Computed values

Compound; Symmetry; Case; measured; Functional; Calculated smallest direct gap [eV]
MnPS3; C2/m, no. 12; uniaxial strain ∥ [010]: +0.75%; unstrained MnPS3 (C2/m): optical gap 2.94 eV (with localised transitions between d levels at lower energies, at 5 K); PBE0; 3.737